Simulation summary

Task: estimate the r2SCAN result for NiIr2Se4 in C2/m.
Answer: mean atomic volume 18.3 Å^3/atom

Q: What does PET-OMat-S (machine-learned potential) give for V2AlN in P6_3/mmc?
A: The elastic stiffness coefficient c44 is 119.7 GPa, the Voigt-Reuss-Hill Poisson ratio ν_VRH is 0.228, the speed of sound (longitudinal, polycrystalline) is 7.816 km s⁻¹, the isotropic aggregate V_S is 4.640 km s⁻¹ and the Θ_D (elastic) is 671.8 K.

Task: estimate the LDA result for AlGa3S4Br4 in Cm (on the lattice of AlGa3S4I4) (remark: doubtful).
Answer: harmonic mean of the directional hole effective masses 1.421 mₑ

Task: estimate the rev-vdW-DF2 result for In5Ga3Se8 in P3m1.
Answer: mean atomic volume 28.1 Å^3/atom

Task: estimate the r2SCAN result for Ti5RuFe4 in P4/mmm (+0.8% uniaxial strain along [110]).
Answer: mean atomic volume 13.1 Å^3/atom

Q: What does r2SCAN give for Mg3CrO6 in R3 (remark: doubtful: two programs disagree under PBEsol)?
A: The reflectance at 589 nm is 42.84 %, the k (589 nm) is 2.220 and the k (193 nm) is 0.691.

Task: estimate the PET-OMAD-S+D3(BJ) (machine-learned potential) result for double perovskite LiLa2TaO6 (+2.4% shear strain between [100] and [010]).
Answer: strain energy 1.147 meV/atom and shearing stress (τ) 1.188 GPa

Q: What does SG4 give for Cu2HgGeSe2Te2 in P1 (remark: doubtful: it includes the strain energy of another functional's geometry)?
A: The total-energy difference E − E(ordered Fmm2) is -2.968 meV/atom.

Task: estimate the HSE06 result for La2Co2PbGe3Si2 in C2.
Answer: density of states N(E) averaged over approximately E_F ± 0.4 eV 0.280 states/eV per atom

Task: estimate the PBEsol result for BeHgZn3S5 in Imm2.
Answer: softest optical mode frequency at q = 0 (negative if unstable) 27.21 cm^-1

Task: estimate the MS-PBEl result for LuCo in R-3m.
Answer: mean atomic volume 18.8 Å^3/atom

Q: What does SevenNet-l3i5+D3(BJ) (machine-learned potential) give for Ga2TeSe2 in P1 (-2.4% biaxial strain in the (001) plane)?
A: The mean atomic volume is 25.8 Å^3/atom.
In experiments on unstrained Ga2TeSe2 (I41md), the volume is 28.26 Å³/atom (diffraction).

Q: What does LDA give for MgCo2Si in Fm-3m?
A: The density of states N(E) averaged over approximately E_F ± 0.2 eV is 0.513 states/eV per atom and the mean Fermi speed is 2.860 10⁵ m/s.

Task: estimate the HSE06 result for Mg2Y2Rh4SnSi3 in C2/m (P-1 order with 46% unlike pairs) (remark: doubtful: it includes the strain energy of another functional's geometry).
Answer: enthalpy of formation -0.97 eV/atom

Q: What does PBEsol give for ZrAu4 in I4/m?
A: The mean atomic volume is 17.5 Å^3/atom.

Task: estimate the vdW-DF-cx result for Na3NO3Se in R3c (on the lattice of Ag3NO3Se) (remark: doubtful).
Answer: harmonic mean of the directional hole effective masses 5.927 mₑ